Calculated properties

| formula | symmetry | theory | result | observed |
|---|---|---|---|---|
| triclinic Mo11MnBa6Cs12O48 | P1 | r2SCAN+U | volumetric mass density 4.63 g/cm3; energy relative to competing phases 2 meV per atom | - |
| triclinic AlMgBa2N3 | P-1 | r2SCAN | net magnetization 0.0 μB per atom | - |
| hexagonal Sr3Ba2Si7 (30-31) | P-62m | r2SCAN | specific surface energy 0.7 J m-2 | - |
| cubic cesium antimonide | - | an optimally tuned hybrid (PBE-based, with a spin-orbit correction) | computed Eg^dir − Eg (optimally tuned hybrid) 0.28 eV | - |
| hexagonal Al4CrTi7N4 | P63mc | r2SCAN | volumetric mass density 4.45 g/cm3; energy relative to competing phases 66 meV per atom; atomization energy per atom 5.54 eV atom⁻¹; density of states at the Fermi energy 0.36 per eV per atom | - |
| HoMn2Si2 | I4/mmm | r2SCAN | volume 16 Å3/atom | volume = 15.93 Å³/atom (diffraction) |
| MnV2O4 | I41/a | r2SCAN+U | heat of formation -2.4 eV atom⁻¹ | - |
| rhombohedral GaMn4V3 | R3 | r2SCAN | site magnetic moment (max.) 3.20 μB; spontaneous magnetization 0.55 T; abs((N_↑ − N_↓)/(N_↑ + N_↓)) at EF 42 % | - |
| cubic BePd | P213 | r2SCAN | net magnetization 0.0 μB per atom | - |
| tetragonal Cu2MnBaGe | P4/nmm | r2SCAN | site magnetic moment (max.) 3.98 μB; spontaneous magnetization 0.00 T; abs((N_↑ − N_↓)/(N_↑ + N_↓)) at EF 0.00 %; min(E_non-FM) − EFM -168 meV per magnetic atom | - |
| monoclinic MoLa2O6 | P21/c | r2SCAN | heat of formation -3.1 eV atom⁻¹ | - |
| VBSeS3 | C2/m | r2SCAN+rVV10 | volumetric mass density 3.56 g/cm3; energy relative to competing phases 22 meV per atom; atomization energy per atom 4.56 eV atom⁻¹; density of states at the Fermi energy 0.18 per eV per atom | - |
| Ba2MgTe3 | Pnma | r2SCAN | volume 38 Å3/atom | - |
| trigonal TiNiTe4 | P3m1 | r2SCAN+rVV10 | net magnetization 0.0 μB per atom | - |
| VO | R-3m | HSE06 | net magnetization 0.0 μB per atom | - |
| tetragonal Mn2CsP2 | I4/mmm | r2SCAN | volumetric mass density 4.16 g/cm3; energy relative to competing phases -27 meV per atom; atomization energy per atom 3.46 eV atom⁻¹; density of states at the Fermi energy 0.76 per eV per atom | - |